Crystal	Space group	System	experimental value	Theory	Remark	Result
trigonal ZnSiN<sub>2</sub>	P3m1	+1.2% biaxial strain in the (0001) plane	-	DFT (PBE)	-	out-of-plane strain ε<sub>⊥</sub> for the (0001) orientation -0.500 %
Ga<sub>3</sub>Se<sub>2</sub>S	-	2D form	-	PBE0@PBE	doubtful	ionisation energy 6.68 eV
CrZrCN	R3m	-1.5% biaxial strain in the (0001) plane, other dimensions held	-	DFT (PBEsol)	not the ground state	net spin moment 0.50 Bohr magnetons per atom
hexagonal HfSiO<sub>4</sub>	P-6m2	-	HfSiO4 (amorphous): band gap = 6.0 eV	DFT-LDA	-	calculated electronic band gap 5.01 eV
LiNbO3	R3c	-	density = 4.65 g/cm³ (trigonal), a = 5.15, c = 13.864 Å (single crystal, congruent composition, Li/Nb = 0.944)	DFT-LDA	-	density 4.839 g cm⁻³; avg. NN distance r<sub>NN</sub> 1.905 Å; a-axis lattice constant 5.067 Å; c-axis length 13.69 Å; avg. NN distance at the Li site (6 neighbors) 2.109 Å
rhombohedral CuBiF<sub>4</sub>	R-3m	-	-	DFT (PBE)	-	average electron effective mass 0.92 m_0
Fe2CoNiB2	Pma2	-	-	DFT (PBEsol)	-	d<sub>max</sub> from Ni to its first coordination shell 2.672 Å
Pb2HfTiO6	P4mm	+0.5% uniaxial strain along [001]	-	MACE-MPA-0+D3(BJ) (machine-learned potential)	-	E<sub>strain</sub> 0.103 meV per atom; axial stress under uniaxial loading (tensile positive) 0.474 GPa
Si2GeSn	Pmma	+1.6% uniaxial strain along [100]	-	DFT (PBE)	-	volume 25.0 A^3/atom
cubic perovskite BaRuO<sub>3</sub>	-	-	-	r2SCAN meta-GGA	-	spin polarisation of the electronic states near the Fermi level -54.39 %
trigonal EuGeN<sub>2</sub>	P3m1	-1.2% uniaxial strain along [1-100]	-	DFT (PBEsol)	-	volume 15.3 A^3/atom
β-Ga<sub>2</sub>O<sub>3</sub>	-	-	volume = 10.44 Å³/atom (273 K, diffraction)	DFT (PBEsol)	-	volume 10.6 A^3/atom